Formula  Symmetry  Case  Theory  Remark  Result  expt.
V3Fe4  #139  -1% biaxial strain in the (001) plane  r²SCAN  doubtful  calculated band gap 0.00 eV  -
Li2CdSiS2Se2  #5  -  PBEsol  -  static dielectric constant 8.3  -
SrPbO3  I4/mcm  -  HSE06  -  formation energy -1.67 eV/atom  SrPbO3 (Pnma): formation enthalpy = -949.4 kJ/mol, or -1.968 eV/atom (powder, 298.15 K, isoperibol solution calorimetry in 6M HCl)
Sc3Te2Se2  #12  -  r²SCAN  -  density of states within about 0.2 eV of the Fermi level 0.340 states/eV per atom; shear modulus (Hill average) 35.94 GPa; Young's modulus (Hill average) 88.18 GPa; Poisson's ratio (Hill average) 0.227; longitudinal speed of sound in a polycrystal 4.462 km/s; transverse speed of sound in a polycrystal 2.652 km/s  -
NbIrGa5  #123  at 15 GPa  LDA (VWN)  -  calculated band gap 0.00 eV  -
C16H8Br2P2O2  #14  -  HISS  doubtful: the cells may differ in a second way, such as a distortion that only some of them made, so their differences needn't come from the stated change  calculated smallest direct gap 1.691 eV; hole mass (harmonic mean over directions) 0.645 m_e  -
Cr6N  #162  -  PBEsol  -  density of states within about 0.2 eV of the Fermi level 1.135 states/eV per atom  -
MgSnSe2  P4/nmm  -  SOGGA  -  volume 23.3 Å³/atom  -
WMoCo  #156  -  MACE-MPA-0 (machine-learned potential)  -  formation energy 0.32 eV/atom  -
Hf4FeCu3  #47  -  OFR2  -  calculated band gap 0.00 eV  -
ZnHgSb  #186  -  HSE06  -  calculated band gap 0.00 eV  -
Co3Pd4Ni  #25  -0.5% uniaxial strain along [010]  r²SCAN  -  density of states within about 0.2 eV of the Fermi level 0.866 states/eV per atom; spin polarisation near the Fermi level -71.54 %; largest spin moment on one atom 2.166 μB  -